Computed values

compound & symmetry & system & functional & remark & enthalpy of formation [eV/atom] & experimental value \\
\hline
Ba$_{2}$O$_{9}$SrTi$_{2}$Zr & P$\bar{3}$m1 & - & GGA-PBE & doubtful: it includes the strain energy of another functional's geometry & -3.1 & - \\
YSc2InN4 & P2/m & - & PET-MAD-S 1.6 (machine-learned potential) & - & -1.6 & - \\
AlAs$_{2}$In$_{2}$Sb & Imm2 & - & PBE+D3 & doubtful: it includes the strain energy of another functional's geometry & -0.2 & - \\
NbS$_{2}$ (niobium disulfide) & P6$_{3}$/mmc & 2D form, 1 layer & GGA-PBE & doubtful: it includes the strain energy of another functional's geometry & -1.1 & - \\
alpha-strontium disilicide & - & - & r²SCAN & - & -0.4 & SrSi2 (I41/amd): formation enthalpy = -120.9 kJ/mol (298 K, Knudsen effusion mass spectrometry and weight loss) \\
indium bismuth gallium oxide In$_{2}$BiGaO$_{6}$ & R3 & - & GGA-PBE & - & -1.5 & - \\
ramsdellite MnO2 & Pnma & - & LDA & not the ground state & -1.9 & formation enthalpy = -520.1 kJ/mol (orthorhombic, 298 K) \\
As$_{3}$Ga$_{6}$NP$_{2}$ & P31m & - & PBE+D3 & - & -0.3 & - \\
magnesium cadmium zinc oxide MgCdZnO$_{3}$ & Cm & - & GGA-PBEsol & - & -1.7 & - \\
chalcopyrite copper aluminum ditelluride & - & - & PET-OMAD-S (machine-learned potential) & - & -0.3 & - \\
AuAgIn intermetallic & R3m & - & GGA-PBEsol & - & 0.0 & - \\
Ce$_{4}$Fe$_{2}$IrRuSi$_{4}$ & I$\bar{4}$2m & - & GGA-PBEsol & - & -0.7 & - \\